First-principles data

L21 MnRu₂Sb was studied in SevenNet-0 (machine-learned potential), where its formation enthalpy equals -0.15 eV atom⁻¹.
In4GaSb5 [I-4] (+6.75% shear strain between [001] and [100]) was studied in CHGNet 0.3.0+D3(BJ) (machine-learned potential), where its energy relative to the unstrained structure equals -1.998 meV atom⁻¹ and its shear stress equals -0.114 GPa.
Within GGA-PBEsol, α-molybdenum monoboride (-1.5% uniaxial strain along [001]) is found to have a V/N of 10.1 A^3/atom. Measurements on unstrained MoB (I41/amd) find a volume of 10.23 Å³/atom (diffraction).
Within GGA-PBEsol, Ti8Cr [I4/mmm] is found to have a density of states within about 0.2 eV of the Fermi energy of 1.830 states/eV per atom.